Computed values

compound & symmetry & case & experiment & method & remark & result \\
\hline
HfFe5Sn2Ge2 & Cm, no. 8 & - & - & MACE-MPA-0 (machine-learned potential) & - & V/N 16.2 Å3/atom \\
rock-salt ZnS & - & - & ZnS (cubic, F-43m): shear modulus = 31.5 GPa; ZnS (phase not stated): Young's modulus = 75 GPa (polycrystal, CVD) & SevenNet-l3i5 (machine-learned potential) & - & Hill-averaged shear modulus GH 31.69 GPa; polycrystalline Young's modulus (Hill) 84.90 GPa; elastic stiffness constant C11 112.3 GPa; elastic stiffness constant C12 76.19 GPa; elastic stiffness constant C44 46.20 GPa \\
GeSi2O6 & C222, no. 21 & -1% strain applied along the [100] axis & - & rigid-ion Morse (force field) & - & strain-induced change in total energy 0.558 meV atom⁻¹; applied uniaxial stress (σ > 0 for tension) -1.196 GPa \\
CuIn2GeO6 & P-6m2, no. 187 & - & - & PBEsol+D3(BJ) & - & highest spin magnetic moment among all atomic sites 0.598 μB \\
ZrPtS2Se2 & P3m1, no. 156 & - & - & rev-vdW-DF2 & - & lowest optical phonon frequency at Γ (imaginary shown as negative) 32.01 cm^-1 \\
CaHfB4C4 & P4/m, no. 83 & at the lattice parameters of CaTiB4C4 & - & DFT-PBEsol & - & nearest-neighbor distance averaged over all atoms 1.716 angstrom; mean distance d_avg of the 16 nearest atoms from the Hf site 2.572 angstrom \\
ZnSnO3 & R3c, no. 161 & biaxially strained by +1% in the (0001) plane & - & PET-OMAD-S (machine-learned potential) & - & strain-induced change in total energy 2.222 meV atom⁻¹; direction-averaged in-plane stress σip (positive for tension) 3.150 GPa \\
KLaO2 & R-3m, no. 166 & - & - & DFT-PBEsol & doubtful: it includes the strain energy of another functional's geometry & heat of formation -2.87 eV per atom \\
CsCl-type YZn & - & biaxially strained by +1% in the (111) plane & - & DFT (LDA) & - & lowest optical phonon frequency at Γ (imaginary shown as negative) 143.8 cm^-1 \\
CuGaI4 & P2/m, no. 10 & P = 4.5 GPa & CuGaI4 (I-4) at ambient pressure: volume = 35.91 Å³/atom (diffraction) & PBE+D3(BJ) & - & V/N 26.7 Å3/atom \\
delta-WN & P-6m2, no. 187 & [11-20]–[0001] shear strain: +5.4% & - & DFT-PBEsol & without LO-TO splitting & ω_max(Γ) 551 cm^-1 \\
ordered Sr0.2Ca0.8S & R-3m, no. 166 & at the lattice parameters of SrCd4S5 & - & DFT-PBEsol & - & nearest-neighbor distance averaged over all atoms 2.747 angstrom; mean distance d_avg of the 6 nearest atoms from the Ca site 2.736 angstrom \\
Bi2O2Se & I4/mmm & at 4.5 GPa & Bi2O2Se (body-centred tetragonal, I4/mmm) at ambient pressure: electron mass = 0.14 m_e (single crystal, in the basal plane, 10 K, ARPES) & r2SCAN+D3(BJ) & - & effective mass of electrons 0.18 mₑ \\
ordered Hf1.5Zr0.5N & Amm2, no. 38 & P = 20 GPa & - & PW91 & - & electronic DOS in a window of about ±0.2 eV centered on the Fermi energy 0.436 states/eV per atom \\
ordered Hf0.25Ti0.75O2 & C2/m, no. 12 & -1.5% strain applied along the [010] axis & - & DFT-PBEsol & - & lattice parameter a 9.313 angstrom; lattice parameter b 5.938 angstrom; cell length c 4.679 angstrom; calculated density 5.777 g/cm^3; nearest-neighbor distance averaged over all atoms 1.948 angstrom; minimum distance from Hf to its nearest neighbors 2.045 angstrom \\
TiTa & Cmmm, no. 65 & - & - & SevenNet-l3i5 (machine-learned potential) & - & heat of formation 0.02 eV per atom \\